DFT results

* cubic Cs2AgBiCl6, (331)-oriented surface: r2SCAN+rVV10 (remark: perhaps lowered by a distortion) surface energy 0.3 J/m²
* cubic DyFeO3 (Pm-3m): r2SCAN+U average volume per atom 11 Å³/atom; vs observed: DyFeO3 (Pnma): volume = 11.31 Å³/atom (293 K, diffraction)
* tetragonal Fe5Si2B (I4/mcm): DFT (r2SCAN) C* 4, CIE L* 78, a* (CIE 1976 L*a*b*) 0.00, b* (yellowness/blueness) 4, minimum plasma energy over polarizations 1.26 eV, principal plasma energy ratio ħω_p,mid/ħω_p,max 0.95
* monoclinic Sr2B2O5 (P21/c), gap: HSE06, wavelength: 589, thickness: 500: r2SCAN with independent particles and HSE06's gap, where absorption reaches 1 per μm (remark: 0.72 eV above the gap) photon energy at which the absorption coefficient reaches 1 μm⁻¹ 6.82 eV
* tetragonal Ti4MoTe4 (I4/m): r2SCAN+rVV10 crystal density 6.59 g/cc, formation energy ΔEcp relative to the most competing phases -6 meV/atom, cohesive energy per atom 4.71 eV per atom, density of states at the Fermi energy 0.27 per eV per atom
* tetragonal SrMoO4: hybrid DFT (HSE06) (remark: without LO-TO splitting) top zone-centre optical mode 933 1/cm; vs observed: highest zone-centre phonon = 888 cm⁻¹ (spontaneous Raman)
* chalcopyrite ZnSiAs2 (I-42d): Boltzmann equation in r2SCAN wave-like tunneling fraction of the lattice thermal conductivity at room temperature from the Boltzmann transport equation with r2SCAN 0.72 %, ratio of largest to smallest principal lattice thermal conductivity at room temperature from the phonon Boltzmann equation at the r²SCAN level 1.08, lowest directional κL at room temperature (r2SCAN, phonon BTE) 20.90 W/(m·K), r2SCAN average phonon linewidth-to-frequency ratio at room temperature 0.5 %, average κL at room temperature (BTE, r2SCAN) 22.01 W/(m·K); vs observed: thermal conductivity = 14 W/(m K) (300 K)
* tetragonal BaPd2InSn (P4/nmm), (103)-oriented surface: DFT (r2SCAN) surface energy 0.7 J/m²
* tetragonal ordered Cd0.8Zn0.2Te (I-4), temperature: 300: r2SCAN+rVV10 phonon thermal conductivity along the c axis at room temperature from r2SCAN Boltzmann transport calculations 3.64 W/(m·K)
* tetragonal Sc2TcGe2 (P4/mbm): DFT (r2SCAN) average volume per atom 17 Å³/atom
* trigonal Ni2Ga2Si (P-3m1): DFT (r2SCAN) B0 159 GPa
* orthorhombic MnFeP: DFT (r2SCAN) rigidity modulus 109 GPa, E 274 GPa